Q: What does PBEsol give for indium carbide (InC) (space group Fm-3m)?
A: The density of states within about 0.2 eV of the Fermi level is 0.509 states/eV per atom, the mean Fermi velocity is 7.918 10⁵ m/s, the shear modulus (Hill average) is 63.81 GPa, the Young's modulus (Hill average) is 166.4 GPa, the elastic constant C11 is 243.8 GPa and the elastic constant C12 is 90.54 GPa.

Q: What does PBEsol give for LiMnAs (space group P4/nmm)?
A: The density of states within about 0.2 eV of the Fermi level is 0.410 states/eV per atom, the spin polarisation near the Fermi level is 11.22 % and the largest spin moment on one atom is 1.675 μB.
Experimentally, LiMnAs (tetragonal, antiferromagnetic, P4/nmm) has an ordered moment of 3.72 μB (for Mn, 1.6 K, neutron powder diffraction).

Task: estimate the vdW-DF-C09 result for RhCo2Ni (space group Pmm2).
Answer: density of states within about 0.2 eV of the Fermi level 1.065 states/eV per atom, mean Fermi velocity 2.617 10⁵ m/s, spin polarisation near the Fermi level -31.88 % and largest spin moment on one atom 1.762 μB

Q: What does revPBE give for intermetallic AgCoAl (space group I4mm)?
A: The density of states within about 0.2 eV of the Fermi level is 0.478 states/eV per atom.

Task: estimate the PBEsol result for intermetallic RuCuAl (space group P3m1) (under 9 GPa).
Answer: density of states within about 0.2 eV of the Fermi level 0.692 states/eV per atom and mean Fermi velocity 3.058 10⁵ m/s

Task: estimate the rSCAN result for intermetallic PdAuSn8 (space group C222) (-1.6% (010) biaxial strain).
Answer: density of states within about 0.2 eV of the Fermi level 0.364 states/eV per atom and mean in-plane stress, positive in tension -1.293 GPa

Task: estimate the PBE result for intermetallic FeCoPtNi5 (space group P4/mmm) (+1.2% uniaxial strain parallel to [110]).
Answer: density of states within about 0.2 eV of the Fermi level 1.195 states/eV per atom, spin polarisation near the Fermi level -68.75 %, largest spin moment on one atom 2.881 μB, energy relative to the unstrained cell 1.257 meV/atom and uniaxial stress, positive in tension 2.874 GPa

Task: estimate the rev-vdW-DF2 result for NbMoSe4 (space group Cm).
Answer: density of states within about 0.2 eV of the Fermi level 0.620 states/eV per atom

Task: estimate the r2SCAN+rVV10 result for FeBN2 (space group P-3m1) (under 8 GPa).
Answer: density of states within about 0.2 eV of the Fermi level 0.428 states/eV per atom

Task: estimate the rev-vdW-DF2 result for AlB2-type TiB2 (space group P6/mmm).
Answer: density of states within about 0.2 eV of the Fermi level 0.142 states/eV per atom, shear modulus (Hill average) 259.3 GPa, Young's modulus (Hill average) 581.1 GPa, elastic constant C11 652.9 GPa, elastic constant C12 66.83 GPa and elastic constant C13 105.6 GPa
Measurements on it find a shear modulus of 262.6 GPa (single crystal, 300 K, rectangular parallelepiped resonance), a Young's modulus of 560 GPa (298 K), a C11 of 690 GPa (single crystal), a C12 of 49 GPa (by resonant ultrasound spectroscopy, on a single crystal) and a C13 of 93 GPa (single crystal, dynamic resonance).

Task: estimate the LAK result for Ru6GeSi (space group R-3m).
Answer: density of states within about 0.2 eV of the Fermi level 1.156 states/eV per atom

Q: What does PBE give for SrFe2P2 (space group I4/mmm) (on the lattice of SrFe2As2)?
A: The density of states within about 0.2 eV of the Fermi level is 0.467 states/eV per atom.

Task: estimate the PBE+D3(BJ) result for tin platinum selenide (SnPtSe4) (space group P-3m1) (+0.5% uniaxial strain parallel to [11-20]).
Answer: density of states within about 0.2 eV of the Fermi level 0.171 states/eV per atom, energy relative to the unstrained cell 0.179 meV/atom and uniaxial stress, positive in tension 0.464 GPa

Task: estimate the LDA result for Mo4O5 (space group I4/m) (remark: doubtful: the cell's symmetry or starting geometry may have kept it from a lower structure).
Answer: density of states within about 0.2 eV of the Fermi level 0.677 states/eV per atom

Q: What does LDA give for ordered PdGe0.5Si0.5 (space group Pmn2_1)?
A: The density of states within about 0.2 eV of the Fermi level is 0.252 states/eV per atom.

Task: estimate the PBE result for strontium zirconium selenide (SrZrSe3) (space group P6_3/mmc) (under 2 GPa) (remark: doubtful).
Answer: density of states within about 0.2 eV of the Fermi level 0.237 states/eV per atom

Q: What does vdW-DF-C09 give for lead tin niobium oxide (PbSnNb2O6) (space group P4/mmm)?
A: The density of states within about 0.2 eV of the Fermi level is 0.410 states/eV per atom.

Q: What does PBEsol give for CuGaO2 (space group R3m) (+3% biaxial strain in the (0001) plane) (remark: doubtful: the average over energy may be far from the value at the Fermi level itself, and can even change the other way)?
A: The density of states within about 0.2 eV of the Fermi level is 0.360 states/eV per atom.

Q: What does LDA give for L10 MnGa?
A: The density of states within about 0.2 eV of the Fermi level is 0.443 states/eV per atom, the mean Fermi velocity is 5.371 10⁵ m/s, the spin polarisation near the Fermi level is -25.84 % and the largest spin moment on one atom is 2.569 μB.

Task: estimate the PW91 result for intermetallic Ag5CuBi2 (space group Pmm2).
Answer: density of states within about 0.2 eV of the Fermi level 0.378 states/eV per atom

Task: estimate the PBE result for InGaNSb (space group R3m).
Answer: density of states within about 0.2 eV of the Fermi level 0.205 states/eV per atom

Q: What does revPBE give for TiReS4 (space group P-6m2) (at 4 GPa)?
A: The density of states within about 0.2 eV of the Fermi level is 0.745 states/eV per atom.

Task: estimate the LDA result for Ti3S2 (space group R32) (remark: doubtful).
Answer: density of states within about 0.2 eV of the Fermi level 0.532 states/eV per atom

Task: estimate the rSCAN result for L10 NiCu (remark: doubtful).
Answer: density of states within about 0.2 eV of the Fermi level 1.001 states/eV per atom